DFT results

Crystal & Space group & Case & Method & Result & measured \\
\hline
C10H8N6 & P21 & at 0.5 GPa & r2SCAN+D3(BJ) & average volume per atom 9.8 Å^3/atom & C10H8N6 (P21) at ambient pressure: volume 9.85 Å³/atom (296 K, diffraction) \\
Nb15Co & Cmmm & - & DFT-PBEsol & density of states N(E) averaged over approximately E_F ± 0.4 eV 1.187 states/eV per atom & - \\
Na3CrH6 & C2/m & - & B3LYP & optical absorption threshold at 10 per micron 6.021 eV; reflectivity R(λ = 589 nm) 7.120 %; index of refraction at 589 nm 1.728; k (589 nm) 0.000; index of refraction at 193 nm 2.502; k (193 nm) 0.870 & - \\
Tl2WBr6 & Fm-3m & -1% biaxial strain in the (111) plane & r2SCAN+SOC & density of states N(E) averaged over approximately E_F ± 0.2 eV 0.961 states/eV per atom; E(ε) − E(0) 0.732 meV per atom; average in-plane normal stress (+ tensile, − compressive) -0.414 GPa & - \\
Cu2Ni3Sn2 & C2/m & at 3 GPa & DFT (r2SCAN) & lattice constant a 11.26 Å; lattice constant b 4.000 Å; c 4.853 Å; D_calc 8.389 g/cc; average nearest-neighbour interatomic distance 2.423 Å; smallest first-neighbour distance of copper 2.379 Å & - \\
Sn4Si3 & R3m & - & DFT (LDA) & density of states N(E) averaged over approximately E_F ± 0.4 eV 0.112 states/eV per atom & - \\
Cr2InC & R3m & - & DFT-PBEsol & formation enthalpy -0.02 eV atom⁻¹ & - \\
1T-HfSe2 & P-3m1 & - & r2SCAN+D3(BJ) & directionally averaged hole effective mass (harmonic mean) 0.326 m0 & - \\
Zr3Zn4Si2 & P-62m & - & DFT (r2SCAN) & bulk modulus B_0 126 GPa & - \\
BiF3 & P63/mmc & - & BEEF-vdW & calculated minimum direct band gap 5.439 eV & - \\
Ca4Mg2As2BiSb & Cm & - & DFT-PBEsol & CBM effective mass 0.29 m0 & - \\
Pd6CuIn2 & C2/m & - & DFT (LDA) & density of states N(E) averaged over approximately E_F ± 0.2 eV 0.395 states/eV per atom & - \\
Sc2AsSb & P4/mmm & - & DFT (r2SCAN) & formation enthalpy -1.30 eV atom⁻¹ & - \\
Ga4Al2As3Bi3 & P3m1 & +3.6% shear strain between [11-20] and [0001] & DFT-PBEsol & E(ε) − E(0) 2.670 meV per atom; shear stress σ_s 0.873 GPa & - \\
L12 VRh3 & - & +0.8% biaxial strain in the (001) plane & DFT (LDA) & mean carrier speed at the Fermi energy 4.733 10⁵ m/s & - \\
stannite-type Cu2CdSnSe4 & - & +4.5% shear strain between [100] and [001] & AM05 & calculated bandgap energy 0.00 eV & unstrained Cu2CdSnSe4 (I-42m): band gap 0.96 eV \\